Relaxed structures from a DFT study of interstitial Cr in Si2ON2 (Cmc21)

They can include metastable forms and reference structures, such as a clean host or a free molecule. Learned potentials proposed many of the starting structures, and made any amorphous part.

A periodic cell (CrN32O16Si32, charge -4, net moment 2 μB), relaxed in DD-RSH-CAM with forces of up to 0.18 eV/Å left:
81
Lattice="8.8846 -5.5009 0 -8.8846 -5.5009 0 0 -5.5009 -9.712" pbc="T T T"
Si -1.598 -10.172 -9.71
Si 1.584 -10.172 -9.71
O -4.488 -12.638 -9.541
O 4.473 -12.638 -9.542
O -0.007 -9.985 -9.542
N -2.504 -14.405 -8.991
N 2.49 -14.406 -8.991
N -7.007 -11.656 -9.032
N 6.992 -11.656 -9.033
N -2.442 -8.893 -8.956
N 2.428 -8.893 -8.956
N -2.026 -11.66 -8.944
N 2.012 -11.661 -8.944
O -0.009 -7.498 -7.583
Si -1.605 -11.822 -7.29
Si 1.592 -11.822 -7.29
Si -6.001 -9.126 -7.304
Si 5.986 -9.125 -7.304
Si -2.809 -8.983 -7.278
Si 2.794 -8.983 -7.278
Si -1.216 -6.332 -7.348
Si 1.199 -6.332 -7.347
O -0.007 -12.082 -7.143
O -4.394 -9.254 -7.121
O 4.379 -9.249 -7.118
N -6.838 -10.379 -6.627
N 6.821 -10.381 -6.628
Cr -0.008 -4.338 -6.6
N -2.481 -13.083 -6.546
N 2.468 -13.083 -6.546
N -1.979 -10.316 -6.533
N 1.965 -10.316 -6.533
N -2.384 -7.521 -6.534
N 2.365 -7.521 -6.533
Si -1.596 -10.156 -4.871
Si 1.582 -10.156 -4.871
Si -6.018 -7.466 -4.874
Si 6.003 -7.465 -4.874
Si -2.82 -7.332 -4.907
Si 2.805 -7.331 -4.907
O -0.007 -9.936 -4.657
O -4.433 -7.163 -4.704
O 4.419 -7.16 -4.706
Si -1.214 -4.576 -4.714
Si 1.2 -4.577 -4.714
N -2.02 -11.654 -4.119
N 2.005 -11.654 -4.119
N -6.439 -8.907 -4.071
N -2.455 -8.875 -4.119
N 2.441 -8.875 -4.119
N 6.422 -8.907 -4.072
N -1.964 -6.126 -4.073
N 1.948 -6.127 -4.072
O -0.008 -4.557 -3.449
Si -2.867 -9.012 -2.462
Si 2.852 -9.012 -2.462
Si -7.301 -6.291 -2.459
Si 7.286 -6.29 -2.459
Si -1.53 -6.262 -2.445
Si 1.515 -6.263 -2.444
Si -2.868 -3.549 -2.444
Si 2.852 -3.55 -2.444
O -0.008 -12.012 -2.283
O -4.442 -9.278 -2.236
O 4.426 -9.278 -2.235
O -0.008 -6.7 -2.057
N -2.015 -10.297 -1.707
N 2 -10.298 -1.707
N -6.448 -7.557 -1.678
N 6.432 -7.556 -1.679
N -2.478 -7.531 -1.681
N 2.462 -7.532 -1.68
N -2.054 -4.823 -1.624
N 2.039 -4.824 -1.624
O -0.007 -9.742 -0.006
Si -2.906 -7.413 -0.027
Si 2.891 -7.413 -0.027
Si -7.323 -4.652 -0.035
Si 7.309 -4.651 -0.035
Si -2.813 -1.886 -0.007
Si 2.798 -1.886 -0.007

A periodic cell (CrN32O16Si32, charge -4, net moment 4 μB), relaxed in DD-RSH-CAM with forces of up to 0.14 eV/Å left:
81
Lattice="8.8846 -5.5009 0 -8.8846 -5.5009 0 0 -5.5009 -9.712" pbc="T T T"
Si -2.848 -12.916 -9.695
Si 2.853 -12.917 -9.694
Si -7.287 -10.214 -9.707
Si 7.291 -10.214 -9.707
Si -2.834 -7.523 -9.697
Si 2.839 -7.522 -9.697
O 0.002 -15.566 -9.528
O -4.458 -12.753 -9.526
O 4.463 -12.758 -9.522
Cr 0.003 -12.187 -9.248
N -2.471 -14.46 -8.961
N 2.474 -14.46 -8.962
N -6.869 -11.705 -8.944
N -1.979 -11.692 -8.938
N 1.984 -11.69 -8.939
N 6.873 -11.705 -8.945
N -2.388 -8.989 -8.947
N 2.396 -8.989 -8.948
Si -2.827 -9.147 -7.315
Si 2.832 -9.146 -7.314
Si -6.032 -9.043 -7.289
Si 6.037 -9.043 -7.289
Si -1.59 -6.35 -7.294
Si 1.594 -6.35 -7.293
Si -1.187 -11.845 -7.206
Si 1.193 -11.844 -7.206
O -4.44 -9.309 -7.108
O 4.445 -9.306 -7.105
O 0.002 -6.571 -7.104
N -2.366 -13.1 -6.523
N 2.371 -13.099 -6.524
N -6.871 -10.36 -6.53
N -1.964 -10.354 -6.495
N 1.969 -10.354 -6.495
N 6.875 -10.361 -6.529
N -2.445 -7.619 -6.527
N 2.449 -7.619 -6.526
O 0.002 -11.928 -5.956
Si -1.531 -10.218 -4.863
Si 1.536 -10.218 -4.863
Si -2.892 -7.477 -4.877
Si 2.897 -7.477 -4.876
Si -6.077 -7.448 -4.895
Si 6.082 -7.448 -4.894
Si -1.594 -4.724 -4.868
Si 1.599 -4.724 -4.869
O -4.479 -7.245 -4.718
O 4.484 -7.244 -4.718
O 0.002 -4.542 -4.705
O 0.003 -9.8 -4.504
N -2.027 -11.668 -4.052
N 2.031 -11.669 -4.051
N -2.472 -8.954 -4.095
N 2.478 -8.954 -4.095
N -6.47 -8.932 -4.094
N 6.475 -8.932 -4.093
N -2.084 -6.183 -4.103
N 2.088 -6.183 -4.102
O 0.002 -6.705 -2.631
Si -2.887 -9.079 -2.438
Si 2.892 -9.078 -2.438
Si -7.292 -6.33 -2.419
Si -1.562 -6.34 -2.441
Si 1.566 -6.34 -2.44
Si 7.297 -6.33 -2.419
Si -2.809 -3.607 -2.425
Si 2.814 -3.607 -2.426
O 0.002 -12.027 -2.256
O -4.471 -9.351 -2.262
O 4.476 -9.35 -2.26
N -2.012 -10.342 -1.652
N 2.017 -10.342 -1.653
N -6.428 -7.599 -1.662
N -2.484 -7.592 -1.677
N 2.487 -7.592 -1.675
N 6.433 -7.599 -1.662
N -1.921 -4.85 -1.7
N 1.927 -4.85 -1.7
O 0.004 -3.443 -0.372
Si -1.176 -4.615 -0.044
Si 1.183 -4.615 -0.044

A periodic cell (CrN32O16Si32, charge -3, net moment 3 μB), relaxed in DD-RSH-CAM with forces of up to 0.15 eV/Å left:
81
Lattice="8.8846 -5.5009 0 -8.8846 -5.5009 0 0 -5.5009 -9.712" pbc="T T T"
Si -2.872 -12.913 -9.694
Si 2.877 -12.913 -9.694
Si -2.822 -7.511 -9.702
Si 2.828 -7.509 -9.702
O 0.002 -15.444 -9.561
O -4.471 -12.729 -9.514
O 4.476 -12.734 -9.51
Cr 0.003 -12.152 -9.243
N -2.471 -14.452 -8.962
N 2.473 -14.45 -8.963
N -6.901 -11.7 -8.952
N -1.957 -11.697 -8.962
N 1.962 -11.693 -8.965
N 6.905 -11.701 -8.952
N -2.392 -8.987 -8.957
N 2.4 -8.986 -8.957
Si -2.821 -9.155 -7.32
Si 2.825 -9.154 -7.32
Si -6.019 -9.057 -7.291
Si 6.023 -9.058 -7.29
Si -1.585 -6.352 -7.293
Si 1.589 -6.352 -7.292
Si -1.213 -11.889 -7.197
Si 1.217 -11.888 -7.197
O -4.431 -9.328 -7.115
O 4.435 -9.326 -7.111
O 0.002 -6.567 -7.087
N -2.391 -13.108 -6.525
N 2.397 -13.107 -6.526
N -6.869 -10.364 -6.529
N -1.942 -10.364 -6.514
N 1.946 -10.364 -6.514
N 6.873 -10.365 -6.528
N -2.44 -7.626 -6.535
N 2.445 -7.626 -6.534
O 0.001 -11.954 -5.991
Si -1.532 -10.225 -4.87
Si 1.536 -10.225 -4.87
Si -2.874 -7.485 -4.883
Si 2.879 -7.484 -4.883
Si 6.057 -7.45 -4.892
Si -6.052 -7.449 -4.892
Si -1.588 -4.716 -4.871
Si 1.593 -4.716 -4.872
O -4.455 -7.224 -4.706
O 4.461 -7.224 -4.707
O 0.003 -4.503 -4.694
O 0.003 -9.82 -4.512
N -2.028 -11.678 -4.063
N 2.032 -11.678 -4.062
N -2.471 -8.962 -4.099
N 2.476 -8.962 -4.1
N -6.444 -8.941 -4.101
N 6.449 -8.942 -4.1
N -2.015 -6.207 -4.109
N 2.02 -6.206 -4.109
Si -2.887 -9.087 -2.441
Si 2.892 -9.087 -2.441
Si -7.294 -6.332 -2.428
Si -1.579 -6.341 -2.441
Si 1.584 -6.341 -2.441
Si 7.298 -6.332 -2.428
Si -2.818 -3.602 -2.429
Si 2.823 -3.602 -2.43
O 0.002 -12.029 -2.26
O -4.469 -9.351 -2.252
O 4.473 -9.352 -2.251
O 0.003 -6.732 -2.339
N -2.012 -10.345 -1.657
N 2.015 -10.345 -1.658
N -6.43 -7.599 -1.666
N -2.48 -7.597 -1.669
N 2.486 -7.597 -1.669
N 6.435 -7.599 -1.666
N -1.914 -4.844 -1.71
N 1.92 -4.844 -1.711
O 0.005 -3.422 -0.325
Si -1.194 -4.584 -0.064
Si 1.203 -4.584 -0.065
Si -7.289 -4.705 -0.003
Si 7.292 -4.705 -0.003

A periodic cell (CrN32O16Si32, charge -1, net moment 3 μB), relaxed in DD-RSH-CAM:
81
Lattice="8.8846 -5.5009 0 -8.8846 -5.5009 0 0 -5.5009 -9.712" pbc="T T T"
O 0.002 -9.96 -9.599
O 0.003 -15.339 -9.55
O -4.48 -12.687 -9.543
O 4.485 -12.686 -9.543
N -1.984 -11.688 -9.142
N 1.988 -11.689 -9.139
N -2.478 -14.414 -8.973
N 2.484 -14.415 -8.973
Cr 0.001 -12.414 -9
N -6.932 -11.674 -8.972
N 6.936 -11.674 -8.973
N -2.423 -8.933 -8.972
N 2.428 -8.933 -8.973
Si -5.979 -9.052 -7.301
Si -2.804 -9.135 -7.303
Si 2.809 -9.136 -7.304
Si 5.985 -9.05 -7.302
Si -1.579 -6.321 -7.301
Si 1.582 -6.322 -7.301
O -4.4 -9.363 -7.128
O 4.405 -9.359 -7.128
O 0.002 -6.553 -7.088
Si -1.251 -11.963 -7.021
Si 1.259 -11.966 -7.023
N -2.437 -7.606 -6.55
N -2.499 -13.089 -6.503
N 2.508 -13.09 -6.502
N -1.885 -10.36 -6.53
N 1.892 -10.362 -6.531
N -6.873 -10.332 -6.548
N 6.877 -10.331 -6.547
N 2.44 -7.607 -6.549
O 0.004 -12.084 -5.891
Si -1.535 -10.207 -4.861
Si 1.541 -10.209 -4.862
Si -2.831 -7.453 -4.886
Si 2.836 -7.453 -4.886
Si -5.976 -7.428 -4.861
Si 5.981 -7.428 -4.862
Si -1.575 -4.671 -4.891
Si 1.58 -4.672 -4.891
O 0.003 -4.396 -4.704
O -4.398 -7.164 -4.645
O 4.403 -7.165 -4.648
O 0.003 -9.842 -4.508
N -2.047 -11.662 -4.072
N 2.052 -11.663 -4.071
N -6.4 -8.929 -4.122
N -2.465 -8.948 -4.128
N 2.47 -8.949 -4.129
N 6.405 -8.928 -4.122
N -1.925 -6.191 -4.133
N 1.93 -6.191 -4.132
Si -2.878 -9.085 -2.475
Si 2.882 -9.086 -2.476
Si -1.579 -6.326 -2.457
Si 1.583 -6.327 -2.456
Si -2.859 -3.562 -2.469
Si 2.864 -3.563 -2.469
Si -7.299 -6.314 -2.445
Si 7.304 -6.314 -2.445
O 0.002 -12.054 -2.247
O -4.451 -9.347 -2.245
O 4.455 -9.347 -2.246
O 0.002 -6.623 -2.139
N -1.948 -4.801 -1.754
N 1.953 -4.802 -1.753
N -1.991 -10.326 -1.674
N 1.996 -10.326 -1.675
N -6.441 -7.588 -1.678
N -2.496 -7.589 -1.732
N 2.5 -7.589 -1.73
N 6.445 -7.587 -1.679
Si -2.906 -7.419 -0.06
Si 2.91 -7.419 -0.059
Si -1.596 -4.69 -0.074
Si 1.6 -4.691 -0.074
Si -7.294 -4.666 -0.019
Si 7.299 -4.666 -0.019
Si -2.829 -1.944 -0.017
Si 2.833 -1.944 -0.017

A periodic cell (CrN32O16Si32, charge -2, net moment 4 μB), relaxed in HSE06 with forces of up to 0.15 eV/Å left:
81
Lattice="8.8846 -5.5009 0 -8.8846 -5.5009 0 0 -5.5009 -9.712" pbc="T T T"
O -0.006 -15.418 -9.503
O -4.445 -12.648 -9.523
O 4.431 -12.643 -9.529
O -0.009 -9.806 -9.367
N -2.486 -14.449 -8.964
N 2.475 -14.445 -8.971
N -6.932 -11.715 -8.972
N 6.92 -11.718 -8.966
N -2.511 -8.963 -8.963
N 2.494 -8.963 -8.968
N -2.016 -11.68 -8.935
N 1.997 -11.677 -8.939
Si -1.594 -11.836 -7.289
Si 1.578 -11.833 -7.291
Si -6.059 -9.1 -7.29
Si -2.902 -9.093 -7.293
Si 2.89 -9.092 -7.297
Si 6.047 -9.107 -7.284
Si -1.586 -6.349 -7.286
Si 1.578 -6.346 -7.292
O -0.008 -12.096 -7.091
O -4.477 -9.419 -7.062
O 4.464 -9.427 -7.063
O -0.003 -6.772 -7.047
N -7.009 -10.327 -6.575
N 7 -10.331 -6.566
N -2.491 -13.092 -6.532
N 2.479 -13.086 -6.535
N -1.986 -10.334 -6.525
N 1.967 -10.329 -6.529
N -2.528 -7.583 -6.527
N 2.525 -7.579 -6.536
O 0.005 -3.378 -5.078
Si -1.597 -10.19 -4.86
Si 1.579 -10.185 -4.864
Si -6.059 -7.477 -4.851
Si -1.225 -4.537 -4.929
Si 1.236 -4.542 -4.931
Si 6.05 -7.484 -4.847
Si -2.893 -7.405 -4.831
Si 2.882 -7.398 -4.84
O -0.009 -9.857 -4.663
O -4.481 -7.137 -4.611
O 4.471 -7.149 -4.604
Cr -0.004 -6.663 -4.439
N -1.946 -11.7 -4.105
N 1.934 -11.694 -4.108
N -6.445 -8.981 -4.119
N -2.526 -8.956 -4.112
N 6.447 -8.986 -4.115
N 2.5 -8.944 -4.118
N -1.949 -6.191 -4.089
N 1.941 -6.17 -4.113
Si -2.836 -3.649 -2.466
Si 2.822 -3.649 -2.467
Si -2.889 -9.081 -2.433
Si 2.869 -9.072 -2.44
Si -7.312 -6.352 -2.438
Si 7.301 -6.356 -2.435
Si -1.295 -6.397 -2.338
Si 1.26 -6.396 -2.342
O -0.005 -12.137 -2.178
O -4.469 -9.41 -2.2
O 4.45 -9.399 -2.213
N -1.985 -10.355 -1.678
N 1.971 -10.349 -1.683
N -6.415 -7.615 -1.694
N -2.451 -7.599 -1.687
N 2.43 -7.591 -1.693
N 6.405 -7.618 -1.691
N -1.902 -4.847 -1.681
N 1.875 -4.844 -1.687
O -0.017 -6.568 -1.21
Si -2.856 -7.443 -0.031
Si 2.841 -7.437 -0.037
Si -7.309 -4.699 -0.015
Si -1.552 -4.708 -0.01
Si 1.532 -4.706 -0.014
Si 7.296 -4.702 -0.011
Si -2.878 -1.968 -0.027
Si 2.864 -1.967 -0.03

A periodic cell (CrN32O16Si32, charge -2, net moment 2 μB), relaxed in HSE06 with forces of up to 0.16 eV/Å left:
81
Lattice="8.8846 -5.5009 0 -8.8846 -5.5009 0 0 -5.5009 -9.712" pbc="T T T"
O -0.006 -15.425 -9.499
O -4.44 -12.652 -9.533
O 4.426 -12.647 -9.539
O -0.009 -9.809 -9.379
N -2.479 -14.445 -8.964
N 2.468 -14.441 -8.971
N -6.933 -11.713 -8.964
N 6.921 -11.716 -8.958
N -2.507 -8.961 -8.965
N 2.491 -8.961 -8.969
N -2.012 -11.679 -8.935
N 1.995 -11.677 -8.938
Si -1.593 -11.839 -7.29
Si 1.578 -11.835 -7.293
Si -6.063 -9.101 -7.289
Si -2.902 -9.096 -7.298
Si 2.89 -9.096 -7.302
Si 6.051 -9.108 -7.283
Si -1.588 -6.348 -7.277
Si 1.58 -6.345 -7.282
O -0.007 -12.094 -7.083
O -4.478 -9.416 -7.068
O 4.464 -9.424 -7.069
O -0.003 -6.761 -7
N -6.997 -10.333 -6.56
N 6.988 -10.337 -6.551
N -2.484 -13.096 -6.528
N 2.472 -13.09 -6.531
N -1.987 -10.337 -6.525
N 1.969 -10.332 -6.529
N -2.531 -7.589 -6.53
N 2.527 -7.584 -6.538
O 0.003 -3.46 -5.075
Si -1.597 -10.19 -4.862
Si 1.578 -10.184 -4.865
Si -1.242 -4.584 -4.895
Si 1.251 -4.582 -4.899
Si -6.066 -7.484 -4.848
Si 6.058 -7.492 -4.845
Si -2.901 -7.417 -4.841
Si 2.89 -7.41 -4.848
O -0.01 -9.827 -4.66
O 4.477 -7.159 -4.606
O -4.486 -7.146 -4.612
Cr -0.004 -6.621 -4.44
N -1.938 -11.702 -4.106
N 1.926 -11.696 -4.109
N -6.449 -8.987 -4.11
N -2.517 -8.954 -4.112
N 6.45 -8.994 -4.106
N 2.492 -8.943 -4.117
N -1.939 -6.206 -4.112
N 1.933 -6.186 -4.131
Si -2.843 -3.64 -2.456
Si 2.827 -3.64 -2.457
Si -2.878 -9.066 -2.43
Si 2.858 -9.059 -2.436
Si -1.265 -6.368 -2.375
Si 1.233 -6.369 -2.382
Si 7.3 -6.351 -2.432
Si -7.312 -6.348 -2.434
O -0.006 -12.132 -2.179
O -4.46 -9.387 -2.203
O 4.441 -9.379 -2.216
N -1.985 -10.35 -1.677
N 1.971 -10.346 -1.681
N -6.416 -7.607 -1.69
N -2.432 -7.587 -1.696
N 2.413 -7.58 -1.701
N 6.405 -7.61 -1.686
N -1.922 -4.849 -1.681
N 1.895 -4.846 -1.688
O -0.015 -6.558 -1.231
Si -2.847 -7.438 -0.042
Si 2.832 -7.433 -0.048
Si -7.309 -4.698 -0.013
Si -1.554 -4.709 -0.017
Si 1.536 -4.707 -0.021
Si 7.297 -4.702 -0.009
Si -2.88 -1.963 -0.023
Si 2.866 -1.963 -0.026

A periodic cell (CrN32O16Si32, charge -4, net moment 4 μB), relaxed in HSE06 with forces of up to 0.13 eV/Å left:
81
Lattice="8.8846 -5.5009 0 -8.8846 -5.5009 0 0 -5.5009 -9.712" pbc="T T T"
Si -2.847 -12.907 -9.7
Si 2.851 -12.908 -9.699
Si -7.29 -10.203 -9.709
Si 7.294 -10.202 -9.709
Si -2.835 -7.516 -9.701
Si 2.841 -7.515 -9.701
O 0.002 -15.501 -9.484
O -4.459 -12.695 -9.494
O 4.464 -12.7 -9.489
Cr 0.002 -12.124 -9.223
N -2.504 -14.465 -8.973
N 2.507 -14.464 -8.973
N -6.902 -11.711 -8.958
N 6.907 -11.71 -8.959
N -2.413 -8.997 -8.961
N 2.422 -8.997 -8.961
N -1.977 -11.674 -8.945
N 1.982 -11.672 -8.946
Si -2.834 -9.158 -7.32
Si 2.839 -9.158 -7.32
Si -6.032 -9.05 -7.292
Si 6.037 -9.05 -7.292
Si -1.586 -6.361 -7.298
Si 1.59 -6.361 -7.297
Si -1.184 -11.849 -7.215
Si 1.189 -11.848 -7.215
O -4.445 -9.372 -7.07
O 4.449 -9.37 -7.067
O 0.002 -6.641 -7.062
N -2.385 -13.091 -6.539
N 2.391 -13.09 -6.54
N -6.907 -10.354 -6.544
N 6.911 -10.354 -6.544
N -1.939 -10.349 -6.507
N 1.944 -10.35 -6.507
N -2.48 -7.616 -6.545
N 2.484 -7.615 -6.544
O 0.002 -11.962 -5.939
Si -1.528 -10.214 -4.868
Si 1.533 -10.214 -4.868
Si -2.893 -7.472 -4.883
Si 2.898 -7.471 -4.883
Si -6.073 -7.439 -4.902
Si 6.079 -7.439 -4.901
Si -1.592 -4.717 -4.871
Si 1.597 -4.718 -4.871
O -4.476 -7.18 -4.687
O 4.482 -7.179 -4.688
O 0.003 -4.479 -4.663
O 0.003 -9.764 -4.486
N -2.011 -11.67 -4.058
N 2.016 -11.67 -4.058
N -2.499 -8.962 -4.108
N 2.504 -8.962 -4.108
N -6.435 -8.938 -4.108
N 6.44 -8.938 -4.107
N -2.051 -6.191 -4.115
N 2.056 -6.191 -4.114
O 0.002 -6.792 -2.6
Si -2.892 -9.089 -2.442
Si 2.897 -9.089 -2.442
Si -1.558 -6.354 -2.442
Si 1.562 -6.354 -2.442
Si -7.291 -6.338 -2.421
Si 7.296 -6.337 -2.421
Si -2.813 -3.62 -2.429
Si 2.818 -3.62 -2.43
O 0.002 -12.083 -2.23
O -4.471 -9.423 -2.228
O 4.476 -9.421 -2.225
N -1.982 -10.335 -1.663
N 1.987 -10.335 -1.663
N -6.398 -7.598 -1.675
N -2.521 -7.586 -1.692
N 2.525 -7.586 -1.691
N 6.403 -7.598 -1.675
N -1.886 -4.846 -1.713
N 1.892 -4.846 -1.714
O 0.004 -3.404 -0.345
Si -1.176 -4.606 -0.045
Si 1.184 -4.606 -0.045

A periodic cell (CrN32O16Si32, charge -2, net moment 2 μB), relaxed in DD-RSH-CAM with forces of up to 0.12 eV/Å left:
81
Lattice="8.8846 -5.5009 0 -8.8846 -5.5009 0 0 -5.5009 -9.712" pbc="T T T"
O -4.434 -12.711 -9.556
O 4.42 -12.704 -9.56
O -0.006 -15.483 -9.534
O -0.01 -9.842 -9.397
N 2.437 -14.431 -8.959
N -6.897 -11.703 -8.96
N 6.887 -11.707 -8.951
N -2.482 -8.951 -8.95
N 2.466 -8.952 -8.958
N -2.447 -14.437 -8.95
N -2.028 -11.675 -8.924
N 2.009 -11.672 -8.93
Si -1.594 -11.832 -7.285
Si 1.577 -11.827 -7.29
Si -6.066 -9.091 -7.289
Si -2.898 -9.089 -7.294
Si 2.887 -9.089 -7.301
Si 6.056 -9.102 -7.28
Si -1.591 -6.336 -7.281
Si 1.587 -6.333 -7.291
O -0.008 -12.042 -7.103
O 4.466 -9.358 -7.102
O -4.478 -9.345 -7.1
O -0.001 -6.701 -7.059
N -2.453 -13.103 -6.515
N 2.441 -13.094 -6.52
N -6.963 -10.338 -6.548
N -2.02 -10.346 -6.513
N 1.999 -10.339 -6.518
N 6.957 -10.344 -6.534
N -2.489 -7.598 -6.52
N 2.491 -7.592 -6.533
O 0.007 -3.55 -5.064
Si -1.601 -10.205 -4.859
Si 1.58 -10.197 -4.864
Si 2.882 -7.421 -4.854
Si -1.271 -4.607 -4.879
Si 1.292 -4.598 -4.89
Si -6.059 -7.486 -4.848
Si 6.052 -7.498 -4.843
Si -2.893 -7.431 -4.843
O -0.011 -9.902 -4.699
O -4.476 -7.195 -4.652
O 4.468 -7.211 -4.644
Cr -0.004 -6.687 -4.452
N -1.973 -11.701 -4.093
N 1.961 -11.693 -4.098
N -6.454 -8.976 -4.099
N -2.486 -8.952 -4.1
N 6.462 -8.985 -4.093
N 2.458 -8.936 -4.108
N -1.939 -6.22 -4.107
N 1.93 -6.194 -4.138
Si -2.871 -9.055 -2.424
Si 2.849 -9.044 -2.433
Si 1.222 -6.354 -2.372
Si -7.308 -6.338 -2.432
Si -1.267 -6.347 -2.361
Si 7.296 -6.342 -2.427
Si -2.848 -3.631 -2.449
Si 2.83 -3.632 -2.449
O 4.435 -9.314 -2.251
O -0.005 -12.065 -2.218
O -4.456 -9.325 -2.233
N -2.013 -10.354 -1.664
N 1.998 -10.348 -1.671
N -6.443 -7.61 -1.678
N -2.406 -7.589 -1.682
N 2.385 -7.579 -1.688
N 6.432 -7.613 -1.672
N -1.964 -4.85 -1.659
N 1.928 -4.848 -1.67
O -0.021 -6.503 -1.235
Si -2.84 -7.444 -0.037
Si 2.825 -7.436 -0.046
Si -7.305 -4.701 -0.013
Si -1.556 -4.711 -0.009
Si 1.535 -4.708 -0.017
Si 7.294 -4.706 -0.007
Si -2.883 -1.969 -0.019
Si 2.87 -1.969 -0.024

A periodic cell (CrN32O16Si32, charge -2, net moment 4 μB), relaxed in DD-RSH-CAM with forces of up to 0.20 eV/Å left:
81
Lattice="8.8846 -5.5009 0 -8.8846 -5.5009 0 0 -5.5009 -9.712" pbc="T T T"
O -4.439 -12.711 -9.55
O 4.425 -12.706 -9.556
O -0.006 -15.484 -9.539
O -0.009 -9.839 -9.385
N -2.451 -14.442 -8.951
N 2.44 -14.437 -8.957
N -6.894 -11.704 -8.961
N 6.882 -11.707 -8.955
N -2.483 -8.956 -8.952
N 2.467 -8.956 -8.957
N -2.03 -11.675 -8.927
N 2.012 -11.673 -8.93
Si -1.594 -11.83 -7.285
Si 1.578 -11.827 -7.288
Si -6.065 -9.091 -7.286
Si -2.898 -9.084 -7.291
Si 2.886 -9.084 -7.296
Si 6.053 -9.098 -7.28
Si -1.59 -6.34 -7.287
Si 1.582 -6.337 -7.293
O -0.008 -12.035 -7.114
O 4.464 -9.357 -7.098
O -4.477 -9.349 -7.096
O -0.003 -6.712 -7.092
N -6.981 -10.333 -6.563
N 6.972 -10.336 -6.554
N -2.458 -13.097 -6.519
N 2.447 -13.092 -6.522
N -2.018 -10.342 -6.514
N 1.999 -10.337 -6.518
N -2.491 -7.592 -6.513
N 2.488 -7.588 -6.522
O 0.006 -3.416 -5.104
Si -1.599 -10.202 -4.858
Si 1.582 -10.197 -4.862
Si -1.225 -4.552 -4.924
Si 1.236 -4.556 -4.926
Si -6.063 -7.486 -4.847
Si 6.053 -7.493 -4.844
Si -2.892 -7.411 -4.829
Si 2.881 -7.403 -4.838
O -0.009 -9.913 -4.698
O -4.481 -7.199 -4.648
O 4.471 -7.21 -4.641
Cr -0.004 -6.719 -4.451
N -1.978 -11.695 -4.092
N 1.966 -11.689 -4.095
N -6.469 -8.975 -4.105
N 6.471 -8.979 -4.102
N -2.486 -8.947 -4.1
N 2.462 -8.936 -4.106
N -1.951 -6.203 -4.088
N 1.944 -6.183 -4.113
Si -2.835 -3.639 -2.462
Si 2.82 -3.64 -2.462
Si -2.883 -9.07 -2.431
Si 2.864 -9.061 -2.437
Si -7.307 -6.343 -2.434
Si 7.296 -6.346 -2.431
Si -1.291 -6.392 -2.324
Si 1.254 -6.392 -2.328
O -0.006 -12.069 -2.218
O -4.466 -9.345 -2.235
O 4.447 -9.336 -2.249
N -2.017 -10.358 -1.666
N 2.002 -10.353 -1.672
N -6.443 -7.618 -1.679
N -2.421 -7.606 -1.669
N 2.4 -7.598 -1.674
N 6.433 -7.621 -1.676
N -1.933 -4.854 -1.671
N 1.904 -4.852 -1.677
O -0.018 -6.513 -1.207
Si -2.849 -7.45 -0.022
Si 2.833 -7.444 -0.029
Si -7.305 -4.706 -0.014
Si -1.55 -4.711 -0.009
Si 1.531 -4.709 -0.013
Si 7.293 -4.709 -0.009
Si -2.879 -1.974 -0.022
Si 2.866 -1.974 -0.025
